| formula | space group | system | expt. | functional | remark | volume [Å³/atom] |
|---|---|---|---|---|---|---|
| AuPt2Zn | I-4m2 | - | - | SG4 | - | 15.1 |
| BaMgCu | P-6m2 | - | - | HSE06 | - | 31.8 |
| Mo$_2$PtNi | Pmmm | - | - | PET-OMAD-S (machine-learned potential) | - | 13.9 |
| LiCuGa$_2$O$_4$ | P-6m2 | - | - | PBEsol | - | 10.8 |
| Cd6Zn2SSe7 | P3m1 | - | - | MACE-MPA-0 (machine-learned potential) | - | 28.0 |
| LiNbO3-type zinc tin trioxide | - | +4.5% [1-100] uniaxial strain | - | LDA | - | 11.2 |
| Ca6AgAuSn4 | I4/mmm | - | - | HSE06 | - | 27.1 |
| ordered Hf$_{0.75}$Ti$_{0.25}$O$_2$ | Immm | - | - | TM | - | 12.0 |
| Zn$_3$S$_2$Te | Imm2 | - | - | r2SCAN | - | 22.3 |
| Sc$_4$S$_7$O | Cm | - | - | SevenNet-0 (machine-learned potential) | doubtful: it relaxed to a cell whose proportions differ from the given one's by over 8% | 18.9 |
| ordered Cd$_{0.25}$Zn$_{0.75}$Se$_{0.75}$Te$_{0.25}$ | Pmm2 | +1.2% [010] uniaxial strain | - | LDA | - | 24.6 |
| Ti$_6$InBi | P-6m2 | - | - | r2SCAN | - | 18.3 |
| AuNiSn | P4/nmm | - | - | MACE-MPA-0 (machine-learned potential) | - | 17.8 |
| NbVNi$_4$ | Cmmm | - | - | r2SCAN | - | 12.2 |
| Sr$_2$FeAgO$_6$ | R-3 | - | - | CHGNet 0.3.0 (machine-learned potential) | - | 12.7 |
| Zn5CdTe6 | P31m | - | - | LDA | - | 28.3 |
| PtAg | Pmmn | - | - | EAM (force field) | - | 15.5 |
| ZrAuCuAl | F-43m | - | - | SOGGA11 | - | 17.0 |
| silver indium ditelluride | C2/m | - | AgInTe2 (I-42d): volume 33.02 Å³/atom (diffraction) | PET-OMAD-S (machine-learned potential) | - | 26.1 |
| ordered Sn$_{0.1}$Ge$_{0.9}$ | I-4m2 | - | - | optPBE-vdW | - | 25.3 |
| TiGeO$_4$ | I-4m2 | - | - | PBEsol | - | 11.1 |
| RbBiSe2 | R-3m | - | - | SevenNet-l3i5 (machine-learned potential) | - | 33.0 |
| VMnAs | P4/nmm | - | volume 14.97 Å³/atom (diffraction) | PBEsol | - | 13.6 |
| KZrF$_5$ | Immm | under biaxial strain of -1.5% in the (001) plane | unstrained KZrF5 (P-1): volume 13.64 Å³/atom (293 K, diffraction) | PET-MAD-S 1.6 (machine-learned potential) | - | 19.5 |